With GGA-PBEsol, we obtain for Ge1 Ru3 Si2 [P4/mmm] a calculated energy gap of 0.00 eV.
Calculations on Hg1 Mg1 Te4 Zn2 [P3m1] (-3% biaxial (0001) strain at constant perpendicular cell length) with TASK yield a calculated energy gap of 1.66 eV.
With evGW0@r2SCAN, we obtain for MgB2GeO6 [R-3] a calculated energy gap of 7.86 eV.
Calculations on Mg5Ga [R32] with HISS yield a calculated energy gap of 0.00 eV.
Calculations on N2 Sr1 Zr1 [R-3m] with r²SCAN yield a calculated energy gap of 0.61 eV.
Calculations on W3Nb [Cmcm] with r2SCAN+D3(BJ)-ATM+SOC yield a calculated energy gap of 0.00 eV.
Calculations on Fe2 Mn1 Si1 [Fm-3m] (+0.8% (110) biaxial strain) with LDA yield a calculated energy gap of 0.00 eV.
With r²SCAN, we obtain for Cs2 Pb1 S4 Zn2 [C2/m] a calculated energy gap of 1.90 eV.
Calculations on Ge1 Mn2 Se4 [I-42m] with PBEsol+U yield a calculated energy gap of 1.19 eV.
Calculations on Be1 Cd1 Se2 [Cm] (1 GPa) with AK13 yield a calculated energy gap of 2.98 eV.
Calculations on Au1 Ge1 Te4 [C2/m] (+2.4% (010) biaxial strain) with LDA yield a calculated energy gap of 0.00 eV.
Calculations on Sr2TiNbO6 [I4/m] (+1% uniaxial strain along [110]) with HSEsol yield a calculated energy gap of 0.00 eV.
Calculations on Ba1 Bi2 La1 Ni2 [P-3m1] with GGA-PBEsol yield a calculated energy gap of 0.00 eV.
With HSE, we obtain for alpha′-Ag3In [Pm-3m] (+3.6% shear strain between [110] and [001]) a calculated energy gap of 0.00 eV.
With r²SCAN, we obtain for Au4 Sn1 Zn3 [Im-3m] a calculated energy gap of 0.00 eV.
Calculations on Hf2 S1 Se2 Sn1 Te3 [P1] with GGA-PBEsol yield a calculated energy gap of 0.00 eV.
Calculations on ordered MgSe0.75Te0.25 [Cm] (+1% strain along [010], no Poisson relaxation) with r2SCANh+SOC yield a calculated energy gap of 3.03 eV.
Calculations on RbAsS2 [Cc] with TPSS yield a calculated energy gap of 2.13 eV.
With r²SCAN, we obtain for scheelite LuVO4 a calculated energy gap of 2.94 eV. In experiments on LuVO4 (I41/amd), the optical gap is 3.76 eV (at an unstated temperature, by optical absorption, on a single crystal).
With optB88-vdW, we obtain for Pd6 Y1 Zn1 [P4/mmm] a calculated energy gap of 0.00 eV.
Calculations on β-Co2As2O7 [C2/m] (at 15 GPa) with vdW-DF2 (remark: doubtful: the cell isn't fully relaxed) yield a calculated energy gap of 0.00 eV.
With GGA-PBEsol, we obtain for Rh2PtAl3 [P4/mmm] a calculated energy gap of 0.00 eV.
With GGA-PBEsol, we obtain for Ge2 Mg1 S2 Te1 [P3m1] a calculated energy gap of 0.33 eV.
With HSE, we obtain for C1 Ca1 O3 [C2/m] a calculated energy gap of 6.25 eV.